formula & space group & method & volume per atom [A^3/atom] & expt. \\
\hline
monoclinic ZrICl4 & C2/c, No. 15 & optB86b-vdW & 31.2 & - \\
Cs2GeI3Br & Cmc21 & r2SCAN+rVV10 & 44.1 & - \\
cubic CaRh2Sn & Fm-3m, No. 225 & r2SCAN & 17.5 & - \\
orthorhombic Y4SiCl6 & Pbam, No. 55 & r2SCAN+rVV10 & 29.9 & - \\
orthorhombic Zr2BeSi & Amm2, No. 38 & r2SCAN & 17.1 & - \\
tetragonal Ag2GaAl2 & I4/mmm, No. 139 & r2SCAN+rVV10 & 16.5 & - \\
rhombohedral KZn4SnAs2 & R-3m, No. 166 & PBEsol & 22.3 & - \\
tetragonal Hf2Ta5Pd & P4/mmm, No. 123 & r2SCAN & 18.4 & - \\
fluorite-type lanthanum dihydride & - & r2SCAN & 15.2 & volume = 15.09 Å³/atom (diffraction) \\
ZrCl & R-3m & vdW-DF3-opt2 & 22.2 & volume = 22.37 Å³/atom (diffraction) \\
orthorhombic K2AuNbO4 & Amm2, No. 38 & r2SCAN & 16.0 & - \\
AlNbO4 & Pbcn & r2SCAN+rVV10 & 10.0 & - \\
orthorhombic MgPdIn & Pnma, No. 62 & r2SCAN & 18.6 & - \\
Ga2Hf5N3 & R-3m & r2SCAN & 14.6 & - \\
rhombohedral HgMnF6 & R-3, No. 148 & r2SCAN+U & 13.3 & - \\
Tl2P2S6 & Immm & optB86b-vdW & 24.2 & volume = 24.65 Å³/atom (diffraction) \\